Simulation summary

Within GGA-PBEsol, orthorhombic Cu2FeSnS4 (space group #42) is found to have a volume of 19.0 A^3/atom. Experiment gives Cu2FeSnS4 (P-42m) a volume of 19.84 Å³/atom (diffraction). monoclinic CuIn2Al3O8 (space group #8) was studied in r²SCAN (remark: doubtful: it includes the strain energy of another functional's geometry), where its enthalpy of formation equals -2.36 eV atom⁻¹. tetragonal KNaFeF4 (space group #107) was studied in vdW-DF2, where its net magnetic moment μ equals 0.00 μ_B/atom. Within r²SCAN, orthorhombic Sr4Al2PN (space group #38) is found to have a volume of 29.4 A^3/atom. IrPd2NiGe2 (space group P-4m2) was studied in DFT-LDA, where its DOS within ~0.2 eV of EF equals 0.392 states/eV per atom. Within PET-OMat-S+D3(BJ) (machine-learned potential), monoclinic Cd4Mn2Se3Te3 (space group #6) is found to have a volume of 30.1 A^3/atom. Within SevenNet-l3i5 (machine-learned potential), orthorhombic MgSiAs2 (space group #33) is found to have a bulk modulus B0 of 58 GPa. Within rev-vdW-DF2, monoclinic PbMgSSe (space group #6) (under an applied pressure of 2 GPa) is found to have a lattice constant a of 4.078 angstrom, a length of lattice vector b of 4.059 angstrom, a lattice constant c of 11.46 angstrom, a ρ_calc of 5.996 g/cc, an average nearest-neighbor distance of 2.749 angstrom and a shortest Mg–X distance (X in the first shell) of 2.593 angstrom. Within GGA-PBEsol, costibite CoSbS (space group Pmn21) is found to have a lattice constant a of 3.583 angstrom, a length of lattice vector b of 4.787 angstrom, a lattice constant c of 5.755 angstrom, a ρ_calc of 7.158 g/cc, an average nearest-neighbor distance of 2.316 angstrom and a shortest Sb–X distance (X in the first shell) of 2.455 angstrom. In experiments on it, a = 3.608, b = 4.873, c = 5.852 Å (diffraction, on the paper's own axes) and the density is 6.87 g/cm³ (marcasite type, 298 K, ordered, mineral costibite, X-ray density). Within DFT-LDA, rock salt AgCl (space group #225) is found to have a static relative permittivity of 11.4. When AgCl (Fm-3m) is measured, the static permittivity is 11.2 (298 K). VSe (space group P63mc) was studied in DFT-LDA (remark: doubtful: it includes the strain energy of another functional's geometry), where its energy difference ΔE vs. the rock salt (B1) structure equals 180.6 meV atom⁻¹. GeC (space group P3m1) (-4.5% biaxial strain in the (0001) plane) was studied in GFN1-xTB (tight binding), where its softest optical mode frequency at q = 0 (negative if unstable) equals 87.03 1/cm. Within GGA-PBEsol, triclinic Cu2ZnSnS3Se (space group #1) (P1 site ordering, fraction of unlike pairs = 42%) is found to have an energy measured from that of the P1 ordering with an unlike-pair fraction of 50% of 0.969 meV atom⁻¹. α-cristobalite SiO2 (space group #92) was studied in non-SCC DFTB (tight binding), where its volume equals 13.5 A^3/atom. In the lab, SiO2 (P41212) shows a volume of 14.36 Å³/atom (301 K, diffraction). Within PET-OMat-S (machine-learned potential), ScInN2 (space group Pmmn) (remark: without LO-TO splitting) is found to have a top zone-centre optical mode of 544 1/cm. Within GGA-PBEsol, Ti5Nb2NiSi8 (space group Pm) (+2% biaxial strain in the (001) plane) is found to have a lattice constant a of 5.012 angstrom, a length of lattice vector b of 3.676 angstrom, a lattice constant c of 12.85 angstrom, a ρ_calc of 4.988 g/cc, an average nearest-neighbor distance of 2.449 angstrom and a shortest Nb–X distance (X in the first shell) of 2.531 angstrom. columbite-type SnO2 was studied in GGA-PBE, where its ρ_calc equals 6.811 g/cc, its average nearest-neighbor distance equals 2.059 angstrom, its lattice constant a equals 4.778 angstrom, its length of lattice vector b equals 5.810 angstrom, its lattice constant c equals 5.293 angstrom and its average nearest-neighbor distance at the 6-coordinate Sn site equals 2.091 angstrom. As measured, it has a = 4.714, b = 5.727, c = 5.214 Å (powder, X-ray diffraction, on the paper's own axes). As measured, SnO2 (P42/mnm) has a density of 7 g/cm³ (288 to 298 K). Within PET-OMat-S (machine-learned potential), rhombohedral ScGaZnO4 (space group #160) (-4.5% [11-20] uniaxial strain) is found to have a volume of 11.5 A^3/atom. Within GGA-PBE, orthorhombic Cu2CoSnS4 (space group #42) is found to have a largest on-site spin moment of 2.071 μ_B. cubic RuCoAl2 (space group #225) (-0.8% [111] uniaxial strain) was studied in GGA-PBE (remark: without LO-TO splitting), where its top zone-centre optical mode equals 351 1/cm. Within B3LYP+D3(BJ)-ATM, rhombohedral ordered GaP0.5As0.5 (space group #160) is found to have a computed energy gap of 2.35 eV. In the lab, GaP0.5As0.5 (alloy, F-43m) shows a band gap of 2.0 eV (300 K). Within GGA-PBEsol, Al4Hf3C6 (space group R-3m) (-0.75% biaxial strain in the (0001) plane) is found to have a volume of 11.6 A^3/atom. Within GGA-PBE, monoclinic Mg3CdZn2O6 (space group #8) (-1% isotropic strain within the (001) plane) is found to have an electron band mass of 0.26 m_e. monoclinic NbMoS2Se2 (space group #8) was studied in rev-vdW-DF2, where its DOS within ~0.2 eV of EF equals 0.547 states/eV per atom. Within GW (G₀W₀@PBEsol), monoclinic GeSiS2Se2 (space group #5) is found to have a computed minimum vertical band gap of 2.917 eV. Within PBE+U, Sr3Ni10O17 (space group C2/m) is found to have an enthalpy of formation of -1.43 eV atom⁻¹. Within r2SCAN+D4, rhombohedral CsS2O6 (space group #166) is found to have a volume of 11.0 A^3/atom. Within GGA-PBEsol, SnTe (space group P63/mmc) is found to have a volume of 38.9 A^3/atom. When SnTe (Fm-3m) is measured, the volume is 31.11 Å³/atom (diffraction). orthorhombic ZrNbSi2 (space group #26) was studied in MACE-MPA-0 (machine-learned potential), where its enthalpy of formation equals -0.74 eV atom⁻¹. orthorhombic NbRu3O8 (space group #65) (-1% isotropic strain within the (100) plane) was studied in GFN1-xTB (tight binding), where its strain energy equals 2.453 meV atom⁻¹ and its half-trace of the in-plane stress tensor (compression negative) equals -3.247 GPa. Within r²SCAN, orthorhombic SnWO5 (space group #26) (+2% uniaxial deformation along [001], cell otherwise fixed) (remark: without LO-TO splitting) is found to have a top zone-centre optical mode of 1035 1/cm. Within PW91, Hf2CoPt3Si4 (space group C222) (remark: doubtful: the smearing may have much effect on the result) is found to have a net magnetic moment μ of 0.07 μ_B/atom.